First-principles data

Experiment gives unstrained Pt (Fm-3m) a resistivity of 10.6 μΩ cm (wire). With GGA-PBEsol, we obtain for platinum (+1.5% axial strain in the [110] direction) a phonon-limited resistivity at 300 K of 8 μΩ cm.

With r²SCAN, we obtain for L12 ZrIr3 (+3% biaxial strain parallel to (001)) a phonon-limited resistivity at 300 K of 13 μΩ cm.

In the lab, Li (Im-3m) shows a resistivity of 8.55 μΩ cm (bcc, 273 K). Calculations on body-centered cubic lithium metal with GGA-PBEsol yield a phonon-limited resistivity at 300 K of 11 μΩ cm.

Experiment gives unstrained LiAl (Fd-3m) a resistivity of 27 μΩ cm (295 K). With r²SCAN, we obtain for β-lithium aluminide (-1% biaxial strain parallel to (001)) (remark: doubtful) a phonon-limited resistivity at 300 K of 36 μΩ cm.